{"formula": "InSbSTe2", "case": "sheet, on the lattice of BiSbSTe2", "xc": "HSE06 hybrid DFT", "theoretical band-gap energy [eV]": 1.02}
{"formula": "hexagonal Li2Pt", "sg": "P6/mmm, hexagonal", "xc": "DFT-LDA", "Fermi-surface average of vF [10⁵ m/s]": 8.154, "VRH shear modulus G [GPa]": 34.37, "Young's modulus (Voigt–Reuss–Hill average) [GPa]": 90.09, "elastic stiffness c11 [GPa]": 111.0, "elastic stiffness c12 [GPa]": 40.63, "elastic stiffness c13 [GPa]": 47.75}
{"formula": "HfSeTe", "case": "free-standing 2D crystal", "xc": "HSE06 hybrid DFT", "remark": "doubtful", "IP [eV]": 5.80}
{"formula": "hexagonal diamond Si", "sg": "P63/mmc, hexagonal", "case": "+4.5% biaxial (0001) strain at constant perpendicular cell length", "xc": "GW (G0W0@LDA)", "theoretical band-gap energy [eV]": 0.88, "experiment": "unstrained Si (4-layer polytype, P63/mmc): band gap 1.2 eV (optical transmission)"}
{"formula": "RbSb2", "sg": "Fd-3m", "xc": "PET-OMAD-S (machine-learned potential)", "cell volume per atom [Å3/atom]": 31.7}
{"formula": "NbS2", "case": "free-standing 2D crystal", "xc": "SevenNet-l3i5 (machine-learned potential)", "formation energy [eV per atom]": -1.02}
{"formula": "Ta2O5", "sg": "Pbam", "case": "-2% biaxial strain in the (001) plane", "xc": "DFT (PBEsol)", "maximum first-shell bond length around oxygen [Å]": 2.028, "strain perpendicular to the (001) plane [%]": -0.620}
{"formula": "rhombohedral ordered Mg0.5Zn0.5SnO3", "sg": "R3, rhombohedral", "xc": "DFT (PBEsol)", "electron band mass [m_e]": 0.24}
{"formula": "trigonal HfTaMoC3", "sg": "P-3m1, trigonal", "case": "-2.25% uniaxial deformation along [11-20]", "xc": "r2SCAN meta-GGA", "DOS within ~0.4 eV of EF [states/eV per atom]": 0.327, "strain energy [meV atom⁻¹]": 9.173, "stress along the uniaxial loading direction (positive for tension) [GPa]": -11.55}
{"formula": "ZnGeN2", "sg": "R-3m", "xc": "HSE06@PBE", "theoretical band-gap energy [eV]": 1.85, "experiment": "ZnGeN2 (Pna21): band gap 3.4 eV (direct)"}
{"formula": "tetragonal Mn3Pt", "sg": "P-4m2, tetragonal", "xc": "DFT (PBEsol)", "DOS within ~0.4 eV of EF [states/eV per atom]": 1.075, "maximum spin magnetic moment on a single atom [μ_B]": 2.593, "experiment": "Mn3Pt (cubic, Pm-3m): ordered moment 3 μB (for Mn, 77 K)"}
{"formula": "monoclinic W7Fe6B8", "sg": "P2/m, monoclinic", "xc": "DFT (PBE)", "formation energy [eV per atom]": -0.32}